Simulation summary

Crystal  Space group  Theory  Result  experimental value
monoclinic NaNiO₂  -  DFT-LDA  V/N 9.3 Å³ per atom  volume 9.98 Å³/atom (diffraction)
hcp Mg  P63/mmc  B3LYP  orientation-averaged shear modulus G 19.6 GPa; isotropic Young's modulus 49.5 GPa; aggregate Poisson's ratio 0.262; second-order elastic constant C11 57.2 GPa; second-order elastic constant C12 21.0 GPa; second-order elastic constant C13 22.5 GPa  shear modulus 16.2 GPa, Young's modulus 44.7 GPa (isotropic), Poisson's ratio 0.28 (polycrystal, 293 K), C11 59.4 GPa (hcp, single crystal, 300 K, adiabatic), C12 25.9 GPa (hcp, single crystal, 298 K, adiabatic), C13 21.7 GPa (single crystal, 298 K, adiabatic, ultrasonic pulse)